| Compound | Symmetry | System | Theory | Remark | Result | experiment |
|---|---|---|---|---|---|---|
| MgSi2 | R-3m | - | DFT-PBEsol | - | calculated band gap 0.0 eV | - |
| HfSnO3 | R3m | -3% (0001) biaxial strain | DFT-PBEsol | - | lowest optical phonon at the zone centre (negative if imaginary) 129.5 cm⁻¹; mean electronic relative permittivity 5.918; long-wavelength refractive index (mean over directions) 2.433; birefringence (extraordinary less ordinary index) -0.061 | - |
| ordered Ca0.5Sr0.5S0.5Te0.5 | R3m | - | PET-MAD-S 1.6 (machine-learned potential) | without LO-TO splitting | top optical phonon 222 cm⁻¹ | - |
| CrHfAs2 | P-3m1 | +1% biaxial strain in the (0001) plane | PET-OMat-S (machine-learned potential) | - | highest zone-centre vibration of the computed cell 232.2 cm⁻¹; energy relative to the unstrained cell 1.852 meV/atom; mean in-plane stress, positive in tension 1.321 GPa | - |
| CrC (chromium monocarbide) | Fm-3m | - | hybrid DFT (HSE06) | without LO-TO splitting | top optical phonon 400 cm⁻¹ | - |
| HgBe3S4 | Cmmm | - | DFT-PBEsol | - | density 5.145 g/cm³; mean distance to the nearest neighbour 2.347 Å; lattice constant a 6.963 Å; lattice constant b 9.730 Å; lattice constant c 3.391 Å; mean distance from the Be site to its 6 nearest neighbours 2.381 Å | - |
| CaNaK2F6 | Fm-3m | external pressure of 6 GPa | PET-MAD-S 1.6 (machine-learned potential) | - | volume 15 Å³ per atom | - |
| Hf4CF3 | Pm-3m | - | DFT-PBEsol | without LO-TO splitting | top optical phonon 428 cm⁻¹ | - |
| Au2B | P63/mmc | - | MS-B86bl | - | energy of formation 0.4 eV per atom | - |
| Ca2Co4B4ON | Cmmm | -1.2% uniaxial strain along [100] | DFT-PBEsol | - | density of states within about 0.4 eV of the Fermi level 0.516 states/eV per atom; energy relative to the unstrained cell 1.489 meV/atom; uniaxial stress, positive in tension -4.075 GPa | - |
| Sn2PdCo | P-3m1 | using the CoCuSn2 cell parameters | DFT (r2SCAN) | - | resistivity from phonons at 300 K (in the basal plane) 6.564 μΩ cm; resistivity from phonons at 300 K (along c) 21.36 μΩ cm; electron-phonon coupling constant λ 0.288; electrons' mean free path at 300 K 11.04 nm | - |
| TaMoRu3Ir3 | P-6m2 | - | rev-vdW-DF2 | - | volume 14 Å³ per atom | - |
| CaMgAu2Ga | F222 | - | HSEsol | - | calculated band gap 0.0 eV | - |
| Al2MgSe4 | I-42m | - | DFT-PBEsol | - | calculated band gap 2.0 eV | - |
| β-divanadium pentoxide | - | -1.2% (001) biaxial strain | SCAN+rVV10 | - | volume 11 Å³ per atom | unstrained V2O5 (Pmmn): volume = 12.91 Å³/atom (diffraction) |
| ordered In0.5Al0.5 | C2/m | - | DFT-PBEsol | - | volume 21 Å³ per atom | - |